Simulation summary

When GeS2Sc2Te2 [Imm2, No. 44] (+0.75% uniaxial strain along [010]) is calculated with GGA-PBEsol, the computed band gap E_g is 0.0 eV. We ran HSE on mercury(II) sulfide [Pm-3m, No. 221] and found that its near-Fermi-level density of states (DOS, window half-width ≈ 0.2 eV) is 0.514 states/eV per atom and its average electron speed at the Fermi level is 7.674 10⁵ m/s. We ran PET-OMat-S (machine-learned potential) on Bi2LuY [P4/mmm, No. 123] and found that its c44 is 16.57 GPa, its Poisson's ratio from the Hill-averaged bulk and shear moduli is 0.287, its longitudinal acoustic velocity (polycrystalline average) is 3.112 km/s, its S-wave velocity of the polycrystalline material is 1.702 km/s and its θ_D from the mean sound velocity is 179.5 K. We ran GGA-PBEsol on Pb2Pd9Sn [P-3m1, No. 164] and found that its near-Fermi-level density of states (DOS, window half-width ≈ 0.4 eV) is 0.456 states/eV per atom. We ran GGA-PBEsol on CoNi3S2Se2 [Cmm2, No. 35] and found that its unit-cell parameter a is 7.133 Å, its unit cell dimension b is 7.346 Å, its unit-cell edge length c is 5.107 Å, its calculated density is 5.673 g/cm³ and its mean nearest-neighbor separation is 2.193 Å. We ran r²SCAN on AlAuMg2Te4 [I-42m, No. 121] and found that its bulk modulus B_0 is 45 GPa. When NiPd5 [C2/m] is calculated with EAM (force field), the min. optical phonon freq. at Γ (imag. as negative) is 86.60 1/cm. When AlIrMnNb [F-43m, No. 216] is calculated with GGA-PBEsol, the mean atomic volume is 14 Å³ per atom. When Nb8Ru [I4/mmm, No. 139] is calculated with r²SCAN, the formation energy from the elements is -0.1 eV/atom. When CaO8SrZr3 [Cm, No. 8] is calculated with GGA-PBEsol, the mean atomic volume is 15 Å³ per atom. We ran LDA on AlH6KRu [P312, No. 149] (remark: doubtful) and found that its hole conductivity effective mass (directional harmonic mean) is 3.384 m₀. When CsMo2O8Sc [P-3m1, No. 164] is calculated with r²SCAN, the average electron effective mass is 1.16 m₀. We ran GGA-PBEsol on Ba2EuSb2 [P-3m1, No. 164] and found that its calculated density is 5.584 g/cm³, its mean nearest-neighbor separation is 3.397 Å, its unit-cell parameter a is 5.642 Å, its unit-cell edge length c is 7.229 Å and its mean Eu-site bond distance (CN = 12) is 3.745 Å. When Pd5Zn3 [Cmmm, No. 65] is calculated with r²SCAN, the mean atomic volume is 14 Å³ per atom. We ran r²SCAN on BaCd3Mg2 [P4/mmm, No. 123] (on the lattice of BaMg2Au3) and found that its near-Fermi-level density of states (DOS, window half-width ≈ 0.2 eV) is 0.382 states/eV per atom. When Mg2Mn4SSe4Te [Cm, No. 8] is calculated with HSE, the net spin moment is 1.7 Bohr magnetons per atom. When In7La4Li2MgPt2 [P1, No. 1] (-1% biaxial strain in the (001) plane) is calculated with HSE, the near-Fermi-level density of states (DOS, window half-width ≈ 0.4 eV) is 0.508 states/eV per atom. When Fe2Co3Ni2 [R3m] is calculated with r²SCAN, the formation energy from the elements is 0.0 eV/atom. When In3Mn2Y3 [P-62m, No. 189] is calculated with SevenNet-l3i5 (machine-learned potential) (remark: doubtful: it relaxed to a cell whose proportions differ from the given one's by over 8%), the mean atomic volume is 24 Å³ per atom. We ran r²SCAN on Mo3PtS4Te4 [R3m, No. 160] and found that its mean atomic volume is 23 Å³ per atom. When fcc cobalt metal is calculated with GGA-PBEsol, the bulk modulus B_0 is 250 GPa. In the lab, Co (Fm-3m) shows a bulk modulus of 182 GPa (300 K). We ran r²SCAN on Ba3GeO [Pm-3m, No. 221] and found that its formation energy from the elements is -1.5 eV/atom. When LiSc2RuO6 [C2/m] is calculated with r²SCAN, the maximum local spin moment is 2.055 Bohr magnetons. We ran HSE on KAlSe2 [I-42d] and found that its mean atomic volume is 29 Å³ per atom. When Br6CsSbSn [P312, No. 149] is calculated with HSE, the computed E_g (direct) is 3.291 eV. When pyrite-type plumbic oxide (+1% uniaxial strain along [111]) is calculated with r²SCAN, the strain-induced change in total energy is 0.674 meV atom⁻¹ and the axial stress under uniaxial loading (tensile positive) is 1.901 GPa. When AsS2 [P-3m1, No. 164] is calculated with HSE06+D3(BJ), the mean atomic volume is 19 Å³ per atom. We ran GGA-PBEsol on Rb2CsNbO4 [I-4] and found that its E − E(I-42m ordering) is 14.04 meV atom⁻¹. When Ca3GaIn2Mg3 [P-62m, No. 189] is calculated with r²SCAN, the unit-cell parameter a is 7.989 Å, the unit-cell edge length c is 4.283 Å, the calculated density is 3.454 g/cm³ and the mean nearest-neighbor separation is 3.042 Å. We ran GW (G₀W₀@r2SCAN) on BeHg3Te5Zn [Pm, No. 6] (-3% biaxial strain in the (001) plane) and found that its computed E_g (direct) is 0.652 eV. We ran r²SCAN on IrO6Sc3 [R-3, No. 148] (+0.5% biaxial strain in the (0001) plane) (remark: doubtful) and found that its average electron effective mass is 2.52 m₀. When Cl5MnSc [C2/c, No. 15] (spins parallel) is calculated with BEEF-vdW, the maximum local spin moment is 4.416 Bohr magnetons.